Computed values

At the r2SCAN+rVV10 level, epsilon-molybdenum trioxide shows a volume of 12.3 Å³/atom. When MoO3 (Pnma) is measured, the volume is 12.68 Å³/atom (293 K, diffraction).

According to PBEsol, sodium triselenide (#36) has a volume of 23.7 Å³/atom.

According to optB88-vdW, Pb₂Au₃CuZr₃ (#189) has a volume of 20.6 Å³/atom.

According to r2SCAN, Cu₂SrSb₂ (#129) has a volume of 22.5 Å³/atom.

At the rev-vdW-DF2 level, Ge2Sb4Se3Te5 (Cm) shows a volume of 29.2 Å³/atom.

At the r2SCAN level, Ca6AsNSb2 (Fm-3m) shows a volume of 27.3 Å³/atom.

According to PBEsol, GaAlN2 (P3m1) has a volume of 10.9 Å³/atom.

At the PBEsol level, Ga₃AlP₂As₂ (#6) shows a volume of 21.4 Å³/atom.

At the LDA level, YLaSe₂ (#123) shows a volume of 24.8 Å³/atom.

According to Vashishta (force field), low cristobalite (silica) has a volume of 13.5 Å³/atom. When it is measured, the volume is 14.27 Å³/atom (diffraction).

At the PBE level, LaNi2Ge2 (Fmmm) shows a volume of 17.9 Å³/atom.

At the PBEsol level, AlCrB₃ (#8) shows a volume of 9.0 Å³/atom.

At the LDA level, B1 hafnium carbide shows a volume of 12.0 Å³/atom.

According to MACE-MPA-0 (machine-learned potential), Ga₈ScBa (#12) has a volume of 20.9 Å³/atom.

At the SevenNet-0 (machine-learned potential) level, Sn₂GeSi₅ (#8) shows a volume of 23.9 Å³/atom.

According to PBE, fcc calcium (#225) has a volume of 42.2 Å³/atom. In the lab, Ca (Fm-3m) shows a volume of 43.93 Å³/atom (298 K, diffraction).

According to PBE, TaN (P-62m) has a volume of 11.5 Å³/atom. In experiments on TaN (P-62m), the volume is 11.34 Å³/atom (diffraction).

According to PET-OMat-S (machine-learned potential), MoTaW₂ (#40) has a volume of 16.9 Å³/atom.

At the PBE level, InAs (Pa-3) shows a volume of 26.8 Å³/atom. Measurements on InAs (F-43m) find a volume of 27.79 Å³/atom (diffraction).

According to MACE-MPA-0 (machine-learned potential), lithium bismuthate (#148) has a volume of 13.0 Å³/atom.

At the PBE level, CdZnSSe (#6) shows a volume of 24.7 Å³/atom.

According to optB88-vdW, HfPtSe4 (P2/m) has a volume of 24.0 Å³/atom.

According to PBE, CaSnO3 (R-3) has a volume of 13.8 Å³/atom. In the lab, it shows a volume of 13.29 Å³/atom (diffraction).

According to PET-OMat-S+D3(BJ) (machine-learned potential), orthorhombic antimony selenide (#62) has a volume of 26.4 Å³/atom. Experimentally, it has a volume of 26.92 Å³/atom (diffraction).